First-principles data

Formula  Symmetry  System  Method  Remark  Volume [Å³/atom]  measured
In4NP2As  #25  -  r²SCAN  -  23  -
Ti4GeC2P  #187  uniaxial [11-20] strain of +0.5%  r²SCAN  -  13  -
Cu5Ta  #189  uniaxial [0001] strain of +1%  ADP (force field)  doubtful: it relaxed to a cell whose proportions differ from the given one's by over 8%  14  -
bcc Ta  -  biaxial ε_∥ = -0.5%, (111) plane  r²SCAN  -  18  unstrained Ta (Im-3m): volume 18.01 Å³/atom (diffraction)
LiTaI6  C2/m  -  HSE06+D3  -  38  -
ScP  #194  -  r²SCAN  -  19  ScP (Fm-3m): volume 18.74 Å³/atom (diffraction)
Ni3PtY4  #139  -  SevenNet-l3i5 (machine-learned potential)  -  20  -
SnInLaCa  #38  -  DFT-LDA  -  30  -
CdAu3  #139  -  GGA-PBEsol  -  18  CdAu3 (P4/mmm): volume 17.46 Å³/atom (diffraction)
PbPd7  #225  -  CHGNet 0.3.0 (machine-learned potential)  -  16  -
Hf4GaO8  F-43m  -1% biaxial strain in the (001) plane  r2SCAN+SOC  -  15  -
CaSrBa2S4  #2  -  GGA-PBEsol  -  28  -
HoSCl  #59  uniaxial [001] strain of +1.5%  rev-vdW-DF2  -  26  -
CdCoSe2  P-4m2  -  DFT-LDA  not the ground state  22  -
MoAl3C4  #166  -  PET-MAD-S 1.6 (machine-learned potential)  -  10  -
NiCo4RhIr2  #123  -  r²SCAN  doubtful  12  -
Sc4Bi4Se8TeS3  #6  -  rev-vdW-DF2  -  26  -
Al5GaP4As2  #8  biaxial ε_∥ = -1%, (001) plane  DFT-LDA  -  20  -
AlGaInN3  #156  -  PET-MAD-S 1.6 (machine-learned potential)  -  12  -
Ti2HfInN4  #10  -  PET-OMat-S (machine-learned potential)  -  11  -
Ti2SrPbO6  #123  -  r²SCAN  -  12  -
Cu6Pd2AuPt3  #107  biaxial ε_∥ = -1.5%, (100) plane  PET-OMat-S (machine-learned potential)  -  14  -
Ag3Ni4W  #139  -  HSEsol  -  13  -
Ni5Si  #189  uniaxial [11-20] strain of +1.5%  r²SCAN  -  10  -